DFT results

With r2SCAN meta-GGA, we obtain for Ta6MoFe [Pm-3] a calculated bandgap of 0.00 eV.
Calculations on SnP₂Se₃S₃ [R3, #146] with HSE06+D3 yield a calculated bandgap of 1.64 eV.
Calculations on MoBe8Sn4Si3As16 [I-4] with HSEsol yield a calculated bandgap of 1.11 eV.
With HSE06 hybrid DFT, we obtain for Mg₂B₂O₅ [P1̄, #2] a calculated bandgap of 7.21 eV.
With HSEsol, we obtain for Pb₁₅BiTe₁₆ [Im3̄m, #229] a calculated bandgap of 0.00 eV.
Calculations on MnSn(PO₄)₂ [P2₁/m, #11] with HSE06 hybrid DFT yield a calculated bandgap of 3.12 eV.
With HSE06+D3, we obtain for Hf₃Ni₃Sb₄ [I4̄3d, #220] a calculated bandgap of 0.79 eV.
Calculations on BaBe₂N₂ [I4/mcm, #140] with HSE06 hybrid DFT yield a calculated bandgap of 2.32 eV.
With HSE06 hybrid DFT, we obtain for InNbO₄ [C2/m, #12] a calculated bandgap of 5.14 eV.
With HSE06 hybrid DFT, we obtain for Ba₇CrNb₄V₄O₂₄ [C2, #5] a calculated bandgap of 2.50 eV.
With HSE06 hybrid DFT, we obtain for K3Er4Cu5Te10 [Pmn21] (remark: 4f levels left out) a calculated bandgap of 1.06 eV.
Calculations on LiBa₂ReN₄ [P2₁/m, #11] with HSE06 hybrid DFT yield a calculated bandgap of 2.83 eV.
Calculations on HfTaN₃ [Pnma, #62] (start: HSE06) with GW (G0W0 from HSE06) yield a calculated bandgap of 0.62 eV.
Calculations on half-Heusler ScPtSb [F-43m] with r2SCAN meta-GGA yield a calculated bandgap of 0.75 eV.
Calculations on Mg₄Sb₂Te [I4̄2d, #122] with r2SCAN+rVV10 yield a calculated bandgap of 0.39 eV.
Calculations on ZnGa₂GeN₄ [Pmn2₁, #31] with HSE06 hybrid DFT yield a calculated bandgap of 3.19 eV. In the lab, ZnGa2GeN4 (alloy, P63mc) shows a band gap of 3.02 eV.
Calculations on Ca₁₆N₈TeF₇ [P1̄, #2] with HSE06 hybrid DFT yield a calculated bandgap of 0.98 eV.
With GGA-PBEsol, we obtain for LiMgPdSb [F4̄3m, #216] a calculated bandgap of 0.00 eV.
Calculations on orthorhombic Sr₂Si [Pnma, #62] with HSE06 hybrid DFT yield a calculated bandgap of 0.82 eV.
With HSE06 hybrid DFT, we obtain for BaIn₂Te₄ [Cccm, #66] a calculated bandgap of 1.72 eV.
With DD-RSH-CAM with spin-orbit coupling, we obtain for Ag₃TaS₄ [P4̄3m, #215] a calculated bandgap of 3.72 eV.
Calculations on La₇Ga₁₆ZrO₃₆ [P1, #1] with HSE06 hybrid DFT yield a calculated bandgap of 1.09 eV.
With evGW0, we obtain for Sr₂GaTaO₆ [I4/m, #87] a calculated bandgap of 6.63 eV.
With r2SCAN meta-GGA, we obtain for Ti₄MoTe₄ [I4/m, #87] a calculated bandgap of 0.00 eV.